Computed values

Crystal  Symmetry  System  Method  Remark  Result  expt.
C<sub>2</sub>HgN<sub>2</sub>S<sub>2</sub>  C2/m  at 2 GPa  rVV10  without LO-TO splitting  maximum zone-center phonon frequency (no LO-TO splitting) 2063 cm⁻¹  C2HgN2S2 (C2/m) at ambient pressure: highest zone-centre phonon = 2112 cm⁻¹ (Raman spectroscopy)
BrCl<sub>3</sub>Fr<sub>6</sub>H<sub>2</sub>  Cm  +3% biaxial strain in the (100) plane, other dimensions held  GGA-PBEsol  -  energy relative to the unstrained structure 5.172 meV/atom; avg. in-plane stress (+ = tension) 0.639 GPa  -
GaNbRu<sub>2</sub>  Fm-3m  on the lattice of VRu2Ga  SCAN  -  electronic density of states near the Fermi level (within about 0.2 eV) 0.046 states/eV per atom  -
Cs4Na4PoTe3  I4mm  -  HSE  -  heat of formation -1.12 eV per atom  -